* NbV2WSi8 in Pmmm: DFT (r2SCAN) near-Fermi-level density of states (DOS, window half-width ≈ 0.4 eV) 0.316 states/eV per atom
* GaAlO3 in R3c: DFT (r2SCAN) calculated min. direct gap 4.771 eV; vs measured: GaAlO3 (alloy, R-3c): band gap 6.45 eV (film, XPS energy-loss onset)
* tetragonal Nb2MgO6 in P-42_1m, iridium dopant on a niobium site (IrNb) (site 1 of 2), 1 of 8 replaced: DFT (PBEsol) (remark: doubtful) maximum local spin moment 0.741 μB
* rhombohedral VGe2As in R3m, two-dimensional crystal, 3-layer: rev-vdW-DF2 average nearest-neighbor distance 2.505 angstrom, geometric thickness (center to center of the outermost atoms) 17.68 angstrom, average interlayer spacing 6.709 angstrom
* WMoSTe3 in P3m1, neutral Te vacancy (site 3 of 3), 24-atom cell: hybrid DFT (HSE06) (remark: doubtful: the moment doesn't fit the electron count, so bands are partly filled on this k-mesh) calculated energy of the lowest unoccupied state relative to the highest occupied state 0.000 eV, total spin moment per cell 1 μB, maximum local spin moment 0.722 μB
* tetragonal LaSi2TaO8(1 0 0) surface in I-4m2, slab thickness = 6.9 Å: HSE06@PBE calculated min. direct gap 5.218 eV
* monoclinic ordered In0.25Ga0.5Al0.25Sb0.5As0.5 in Cm: SevenNet-l3i5 (machine-learned potential) V/N 28.2 Å³/atom
* Zn2SnGeS6 in R3: PET-MAD-S 1.6+D3(BJ) (machine-learned potential) formation energy per atom -0.54 eV/atom
* hexagonal AlSrGe in P-6m2: r2SCAN+SOC near-Fermi-level density of states (DOS, window half-width ≈ 0.2 eV) 0.388 states/eV per atom, average Fermi velocity 6.175 10⁵ m/s
* Si, sheet: DFT (PBEsol) workfunction 4.54 eV
* TiSnSe in P3m1, (11-20) surface, 8.4 Å film: DFT (r2SCAN) calculated band gap 0.00 eV
* Ti2PtPdSi2 in Pmn21, (100) surface, 7.6 Å film: DFT (r2SCAN) surface formation energy 2.37 J/m^2
* RuFeBr6 in R3, sheet, 1 layer: rev-vdW-DF2 (remark: doubtful) calculated band gap 0.00 eV
* α-PbO2(1 0 0) surface, slab thickness = 10.1 Å: DFT (PBE) calculated band gap 0.20 eV; vs measured: bulk PbO2 (β, P42/mnm): optical gap 1.7 eV
* monoclinic Ga2PbGeTe2 in C2/m, two-dimensional crystal, 2-layer: DFT (LDA) calculated band gap 0.00 eV
* NiMo, (110)-cut slab, approx. thickness: 11 Å, orientation: {100} (parent cubic basis): DFT (PBE) workfunction 4.03 eV
* TiSiC2 in R3m, (11-20) surface, 9.5 Å film: DFT (LDA) CBM depth below vacuum 3.50 eV
* Sc5Cl8 in C2/m: PBE+D3(BJ) average interlayer spacing 6.473 angstrom
* rhombohedral BiSb3I12 in R3: hybrid DFT (HSE06) (remark: doubtful: it includes the strain energy of another functional's geometry) excess enthalpy over a mechanical mixture of R-3 BiI3 and R-3 SbI3 0.492 meV atom⁻¹
* BiSeCl in Pnma, (010) surface, 4.2 Å film: DFT (LDA) ionization potential 6.07 eV
* skippenite (Bi2Se2Te) in R-3m, sheet, 1 layer: PBE+D3(BJ) CBM depth below vacuum 4.71 eV
* orthorhombic SnGe4Si(1 0 0) surface in Imm2, H-terminated 8.2 Å slab: DFT (PBEsol) nucleus-to-nucleus film thickness excluding hydrogen atoms 6.242 angstrom, shortest distance between non-H atoms 2.392 angstrom
* tetragonal ordered AcOBr0.5Cl0.5 in P4mm: MACE-MPA-0+D3(BJ) (machine-learned potential) V/N 21.2 Å³/atom
* orthorhombic LiC(0 1 0) surface in Immm, slab thickness = 21.7 Å: PBE+D3(BJ) (remark: doubtful: it includes the strain energy of another functional's geometry) surface formation energy 1.11 J/m^2